| Formula | Space group | Case | Theory | Result | measured |
|---|---|---|---|---|---|
| Mo5VGe2 | P-4m2 | on the lattice of TiMo5Ge2 | r2SCAN | theoretical band gap 0.00 eV | - |
| W3SiGe5 | C2 | - | r2SCAN | crystallographic density Dx 11.77 g/cm³; average nearest-neighbour interatomic distance 2.616 Å; a-axis length 4.763 Å; b 8.273 Å; lattice constant c 6.749 Å; conventional unit-cell parameter β 90.25 ° | - |
| MoTiSiGe | Pmm2 | - | LDA | density of states within about 0.2 eV of the Fermi energy 0.476 states/eV per atom | - |
| Ni2SrAs2 | I4/mmm | -1.5% biaxial strain in the (100) plane | r2SCAN | average volume per atom 17.8 Å³/atom | - |
| α-Al4SiC4 | - | +2.25% uniaxial strain along [11-20] | LC-ωPBE | theoretical min. direct gap 7.510 eV | unstrained Al4SiC4 (hexagonal wurtzite-type Al4SiC4, P63mc): smallest direct gap 3.2 eV (phase modulated spectroscopic ellipsometry) |
| InTiZr4 | P4/mmm | - | MACE-MPA-0 (machine-learned potential) | lowest optical phonon frequency at Γ (imaginary shown as negative) 66.17 cm^-1 | - |
| Ba2NaKBr6 | R3 | +0.75% biaxial strain in the (0001) plane | r2SCAN | lowest optical phonon frequency at Γ (imaginary shown as negative) 41.79 cm^-1; direction-averaged optical dielectric constant 2.661; direction-averaged n(0) 1.631; signed birefringence (nε − nω) -0.012 | - |
| ZrTiN2O | C2/m | - | r²SCAN+rVV10 | hole effective mass (harmonic mean over directions) 0.355 m₀ | - |